Calculated properties

* ordered Ti0.5Zr0.5N (P-6m2, no. 187): DFT (PBE) (remark: doubtful) Fermi-surface average of v_F 4.135 10⁵ m/s
* ordered Cd0.5Zn0.5Se (P3m1, no. 156), on the lattice of MgZnSe2: DFT (PBEsol) calculated minimum direct energy gap 0.762 eV; vs experiment: unstrained Cd0.5Zn0.5Se (alloy, F-43m): band gap 2.1 eV (experimental value quoted from Adachi's 2009 compilation)
* ordered Ba0.5Sr0.5Cd2As2 (C2/m, no. 12): DFT (PBEsol) bulk modulus K 52 GPa
* BaAlSiH (P3m1, no. 156), -2.4% uniaxial strain along [0001]: PBEsol on HSE06 bands + SOC directionally averaged electron mobility at 300 K 142.8 cm²/Vs, electron mobility along the stress direction at 300 K 55.62 cm²/Vs, average electron mobility perpendicular to the stress at 300 K 186.3 cm²/Vs, orientation-averaged mobility of holes at 300 K 126.2 cm²/Vs, hole mobility parallel to the applied stress at 300 K 80.53 cm²/Vs, mean hole mobility transverse to the applied stress at 300 K 148.9 cm²/Vs